Simulation summary

- wurtzite-kesterite Cu2S4SiZn, -0.75% biaxial strain in the (001) plane: r2SCAN meta-GGA (remark: without LO-TO splitting) highest-frequency Γ mode without LO–TO splitting 518 cm⁻¹
- C3SeZn3 in P-6m2: HSE06 hybrid DFT (remark: without LO-TO splitting) highest-frequency Γ mode without LO–TO splitting 1535 cm⁻¹
- LiAg3 in Pm-3m: rVV10 (remark: without LO-TO splitting) highest-frequency Γ mode without LO–TO splitting 275 cm⁻¹
- MoAl2 in Cmmm: DFT (PBEsol) (remark: without LO-TO splitting) highest-frequency Γ mode without LO–TO splitting 412 cm⁻¹
- Mg3Zn2O5 in Immm: DFT (PBEsol) (remark: without LO-TO splitting) highest-frequency Γ mode without LO–TO splitting 581 cm⁻¹
- CSi in P3m1: HSEsol (remark: without LO-TO splitting) highest-frequency Γ mode without LO–TO splitting 966 cm⁻¹ [expt.: CSi (3-layer polytype, F-43m): highest zone-centre phonon = 795 cm⁻¹ (Raman)]
- CSi3Sn4 in P3m1, +2.25% biaxial strain in the (0001) plane: MACE-MPA-0 (machine-learned potential) (remark: without LO-TO splitting) highest-frequency Γ mode without LO–TO splitting 446 cm⁻¹
- HfSeH2 in R3m: MACE-MPA-0 (machine-learned potential) (remark: without LO-TO splitting) highest-frequency Γ mode without LO–TO splitting 1225 cm⁻¹